First-principles data

With r2SCAN meta-GGA, we obtain for Sc8Cd3Ag [C2/m] a crystallographic density Dx of 4.894 g/cm³, a mean nearest-neighbor separation of 3.051 Å, a length of lattice vector a of 9.242 Å, a b lattice parameter of 9.246 Å, a c-axis lattice parameter of 6.795 Å and a lattice angle β of the conventional cell of 109.8 °. Calculations on nitrogen on the carbon site (site 2 of 2) in beta-Nb2C (1 out of 9) with HSE06 hybrid DFT yield an electronic density of states near the Fermi level (within about 0.4 eV) of 0.302 states/eV per atom. With r2SCANh, we obtain for Ge substituting for P (site 1 of 2) in α-P3N5 [C2/c] (1 in 12) a theoretical maximum bandgap in the neighbourhood of the Fermi energy of 4.145 eV, a theoretical energy gap between occupied and unoccupied states of 0.509 eV, a net μ_spin per cell of 1 μ_B and a maximum site-projected spin moment of 0.234 μ_B. As measured, P3N5 (amorphous) has an optical gap of 5.1 eV (film, approximate value). Calculations on a neutral Nb-on-Al antisite in NbMo11Al4 [I-42m] (32-atom cell, from the pure elements) with DFT (PBEsol) yield a formation energy E_f of 1.6 eV. With DFT-LDA, we obtain for molybdenum on the niobium site (site 1 of 2) in Nb4B2SnAs [P-6m2, No. 187] (1 out of 16) an electronic density of states near the Fermi level (within about 0.4 eV) of 0.363 states/eV per atom. Calculations on SrCo2GeN(100) surface [Cmcm, No. 63] (5.8 Å slab) with HSE06 hybrid DFT yield a theoretical bandgap energy of 0.0 eV. With r2SCAN meta-GGA, we obtain for a nanosheet of TiCrCl6 a magnetization M of 0.5 Bohr magnetons per atom. With r2SCAN meta-GGA, we obtain for a neutral sulfur antisite on the silver site in Ag2Ti2HfS6 [P-31m, No. 162] (33-atom host supercell, chemical potentials taken from the elemental phases) a formation energy E_f of 1.1 eV. With r2SCAN meta-GGA, we obtain for K2AgVSe4 [Fddd, No. 70] a mean atomic volume of 29 A^3/atom. Measurements on it find a volume of 28.67 Å³/atom (diffraction). With DFT (PBEsol), we obtain for cobalt on the silicon site in ordered Sn0.25Si0.25Ge0.5 [Amm2, No. 38] (1 out of 8) an energy of substitution of 1.1 eV. With LMBJ, we obtain for SrCa3Ge2S8 [C2] an electron effective mass m* of 0.66 m₀. With SevenNet-0 (machine-learned potential), we obtain for VMo3B4 [Pm] a formation energy per atom of -0.6 eV per atom. With DFT-LDA, we obtain for iodine on the selenium site (next to 3 Cu and 1 Ti) in TiCu6GeSe8 [I-4m2, No. 119] (1 out of 16) (remark: doubtful: it includes the strain energy of another functional's geometry) an energy of substitution of -0.7 eV. Calculations on In2GaNSb2(11-20) surface [P3m1, No. 156] (6.2 Å slab) with DFT (PBEsol) yield a conduction band minimum below the vacuum level of 4.5 eV. With MACE-MPA-0+D3(BJ) (machine-learned potential), we obtain for Ba2SrIn2P4 [C2/m, No. 12] a θD^el of 241.8 K. Calculations on ordered Hg0.4Zn0.6S0.4Te0.6(010) surface [Imm2, No. 44] (6.4 Å slab) with DFT (PBEsol) yield a surface energy γ of 0.3 J/m^2.